crystal; space group; system; lab value; theory; result
In1 N6 Sc1 W2; Pm; (100)-plane biaxial strain: -2%; -; HSE; "lattice constant a 5.419 Å; length of lattice vector b 3.424 Å; unit cell dimension c 7.783 Å; density 7.325 g cm⁻³; average nearest-neighbor distance 1.902 Å; shortest In–neighbor distance in the first coordination shell 2.124 Å"
Cu2 O2 Sr1; I41/amd; -2% [001] uniaxial strain; unstrained Cu2 O2 Sr1 (I41/amd): a = 5.48 Å (single crystal, X-ray diffraction), density 5.54 g/cm³ (single crystal, X-ray density, X-ray diffraction); r²SCAN; "lattice constant a 5.518 Å; unit cell dimension c 9.599 Å; density 5.608 g cm⁻³; average nearest-neighbor distance 1.940 Å; shortest Sr–neighbor distance in the first coordination shell 2.406 Å; maximum first-shell bond length around strontium 2.759 Å"
Al1 B1 Ga2 Sb4; P3m1; -; -; r²SCAN; "lattice constant a 4.174 Å; unit cell dimension c 13.93 Å; density 5.248 g cm⁻³; average nearest-neighbor distance 2.518 Å; shortest Ga–neighbor distance in the first coordination shell 2.597 Å; maximum first-shell bond length around gallium 2.655 Å"
Co2 Mn1 Zn4; R-3m; -; -; r²SCAN; "lattice constant a 4.141 Å; unit cell dimension c 18.20 Å; density 8.005 g cm⁻³; average nearest-neighbor distance 2.490 Å"
As1 Cs5 Cu1 Sb1; R3m; -; -; HSE; "lattice constant a 6.384 Å; unit cell dimension c 28.99 Å; density 4.503 g cm⁻³; average nearest-neighbor distance 3.262 Å"
Cu1 In1 Pd2; I4/mmm; -; -; r²SCAN; "lattice constant a 4.092 Å; unit cell dimension c 7.272 Å; density 10.67 g cm⁻³; average nearest-neighbor distance 2.737 Å; In–neighbour distance averaged over the 12 closest atoms 2.789 Å"
In3GaN2As2; Cm; -1% biaxial strain in the (010) plane; -; r²SCAN; "lattice constant a 12.26 Å; length of lattice vector b 3.877 Å; unit cell dimension c 6.676 Å; density 6.277 g cm⁻³; average nearest-neighbor distance 2.189 Å; shortest N–neighbor distance in the first coordination shell 1.974 Å"
rhombohedral nickel carbide; -; -; "a = 4.553, c = 12.92 Å; Ni3C (trigonal, R-3c): density 7.957 g/cm³"; r²SCAN; "lattice constant a 4.551 Å; unit cell dimension c 12.82 Å; density 8.149 g cm⁻³; average nearest-neighbor distance 1.867 Å; shortest Ni–neighbor distance in the first coordination shell 1.867 Å; maximum first-shell bond length around nickel 1.867 Å"
Cd1 Ga1 Zr4; I422; -1% [110] uniaxial strain; -; r²SCAN; "lattice constant a 6.902 Å; unit cell dimension c 5.383 Å; density 7.085 g cm⁻³; average nearest-neighbor distance 2.847 Å; shortest Ga–neighbor distance in the first coordination shell 2.691 Å; maximum first-shell bond length around gallium 2.959 Å"
Hg1 Se4 Si1 Tl2; I-42m; P = 0.5 GPa; "Hg1 Se4 Si1 Tl2 (tetragonal, I-42m) at ambient pressure: density 7.39 g/cm³ (X-ray density); Hg1 Se4 Si1 Tl2 (I-42m) at ambient pressure: a = 8.003, c = 6.688 Å"; HSE; "lattice constant a 8.072 Å; unit cell dimension c 6.761 Å; density 7.188 g cm⁻³; average nearest-neighbor distance 2.605 Å; shortest Hg–neighbor distance in the first coordination shell 2.698 Å; maximum first-shell bond length around mercury 2.698 Å"
Cu1 Mn1 Zn6; P4/mmm; (001)-plane biaxial strain: -1%; -; r²SCAN; "lattice constant a 3.921 Å; unit cell dimension c 7.021 Å; density 7.857 g cm⁻³; average nearest-neighbor distance 2.615 Å; shortest Zn–neighbor distance in the first coordination shell 2.599 Å; maximum first-shell bond length around zinc 2.773 Å"
Hg1 Mg1 S4 Zn2; R3m; (0001)-plane biaxial strain: -1.2%; -; HSE; "lattice constant a 3.911 Å; unit cell dimension c 39.38 Å; density 4.622 g cm⁻³; average nearest-neighbor distance 2.381 Å; shortest Mg–neighbor distance in the first coordination shell 2.419 Å; maximum first-shell bond length around magnesium 2.448 Å"